We ran DFT-r2SCAN on HfZr2Co3Zn3In3 [Imm2] (+1% biaxial strain in the (001) plane) (remark: without LO-TO splitting) and found that its top optical phonon is 232 cm⁻¹. We ran DFT-r2SCAN on scheelite-type barium tungstate (initial symmetry I41/a) (remark: without LO-TO splitting) and found that its top optical phonon is 934 cm⁻¹. Measurements on BaWO4 (I41/a) find a highest zone-centre phonon of 925 cm⁻¹ (spontaneous Raman). We ran PET-OMAD-S (machine-learned potential) on titanium dioxide-B (remark: without LO-TO splitting) and found that its top optical phonon is 825 cm⁻¹. In the lab, TiO2 (C2/m) shows a highest zone-centre phonon of 857 cm⁻¹ (nanostructure, Raman spectroscopy). We ran DFT-PBEsol on As2 In7 Sb5 [No. 160] (uniaxial strain ε = +1.5% along [11-20]) (remark: without LO-TO splitting) and found that its top optical phonon is 203 cm⁻¹. We ran Stillinger-Weber (force field) on Cd1 Hg3 S1 Te3 [No. 38] (under biaxial strain of +1.6% in the (001) plane, other dimensions fixed) (remark: without LO-TO splitting) and found that its top optical phonon is 326 cm⁻¹. When LaPbSbO6 [P312] (at 10 GPa) is calculated with DFT-r2SCAN (remark: without LO-TO splitting), the top optical phonon is 706 cm⁻¹. When rhombohedral lanthanum gallate [No. 167] (uniaxial strain ε = -2% along [0001]) is calculated with DFT-r2SCAN (remark: without LO-TO splitting), the top optical phonon is 727 cm⁻¹. We ran PET-MAD-S 1.6 (machine-learned potential) on H6 Na1 Os1 Y1 [No. 216] (remark: without LO-TO splitting) and found that its top optical phonon is 2035 cm⁻¹.